Calculated properties

r²SCAN run on Mn3Pd6Bi (P21/m) finished: heat of formation = -0.40 eV/atom
r2SCAN+rVV10 run on LaThC2 (R-3m) finished: heat of formation = -0.14 eV/atom
r²SCAN run on Ni2MnGa (I4/mmm) finished: incompressibility = 166 GPa [expt.: Ni2MnGa (Fm-3m): bulk modulus 133 GPa]
r2SCANh run on Zn16SbP7N24 (Pm) finished: heat of formation = -0.49 eV/atom
r²SCAN run on Zr2CO (P4/mmm), (110) surface finished: vacuum work function = 2.73 eV
r²SCAN run on Ba3InIrO3 (P4/nmm) finished: heat of formation = -1.98 eV/atom
r2SCAN+rVV10 run on In2(CN2)3(01-11) surface (P321) (remark: may be polar) finished: surface energy = 0.72 J/m^2
r2SCAN+U run on Co6O7(OH)5 (P21/m) finished: magnetic moment = 0.00 μB/atom
r²SCAN run on HoTe2 (Pnnm) finished: volume per atom = 34.8 Å³/atom
r2SCAN+rVV10 run on Ge2Ta2O7(010) surface (Cmc21) finished: surface energy = 0.82 J/m^2
r²SCAN run on Hf5Ta2TlPbB10 (P3m1) finished: modulus of elasticity in shear = 102 GPa, modulus of elasticity in tension = 248 GPa
r2SCAN+rVV10 run on CsGe2Nb8Te8 (P4/m), nonmagnetic calculation finished: heat of formation = -0.68 eV/atom
r²SCAN run on TiVMo (P3m1) finished: incompressibility = 169 GPa
r²SCAN run on Mg5Rh2Pd (I4/mmm) finished: calculated VBM–CBM gap = 0.00 eV
r²SCAN run on CuCdGaS3 (Cm) finished: modulus of elasticity in shear = 28 GPa, modulus of elasticity in tension = 74 GPa
HSE run on Mg5TeSe4 (I4/m) finished: calculated VBM–CBM gap = 2.27 eV
r²SCAN run on Fe2NiAl3(013) surface (Pmmm) finished: surface energy = 1.80 J/m^2
r²SCAN run on Cr2IrPt (Cmcm) finished: magnetic moment = 0.00 μB/atom
r²SCAN run on Sc2IrCu (Fm-3m) finished: incompressibility = 136 GPa
B3LYP run on Ca15Sn16RuO48 (R3) (remark: the magnetic order is undecided) finished: magnetic moment = 0.03 μB/atom
HSE run on MgNiIr5CdB2 (Cmmm) finished: volume per atom = 12.9 Å³/atom
r²SCAN run on (NH4)3MgZn4Ga2F15 (C2) finished: self-trapping energy for holes = 1.90 eV, ε_STH − ε_VBM = 3.83 eV
r2SCAN+rVV10 run on ordered Ba0.5Ca0.5SiN2 (Pbcm) finished: magnetic moment = 0.00 μB/atom
r²SCAN run on NaSr11B4N12 (P4/mmm) finished: incompressibility = 70 GPa
r²SCAN run on TaVO5 (Pnma) finished: modulus of elasticity in shear = 35 GPa, modulus of elasticity in tension = 86 GPa
HSE run on Nd2Mn2O7 (Fd-3m) (remark: 4f levels left out) finished: calculated VBM–CBM gap = 2.29 eV
r²SCAN run on Gd8OsTa7O32 (C2) finished: volume per atom = 12.6 Å³/atom
r2SCAN+U run on NiFeTi2O6(101) surface (P-1), on: cation (remark: with the H2O split) finished: Ead of H2O on a metal(loid) cation = -1.41 eV, adsorption energy difference (CO minus H2O) at a metal or metalloid cation site = 0.74 eV
r2SCAN+U+rVV10 run on RbFe(CO3)2 (R3) finished: crystallographic density Dx = 3.24 g/cm^3, energy relative to the most stable decomposition products = 27 meV atom⁻¹
r²SCAN run on Zr9Sn4N6 (R-3m) finished: incompressibility = 160 GPa
HSE run on Rb7Ce3GdMnS12 (C2) finished: calculated VBM–CBM gap = 2.01 eV
r²SCAN run on Ti2AuC (P63/mmc) finished: heat of formation = -0.73 eV/atom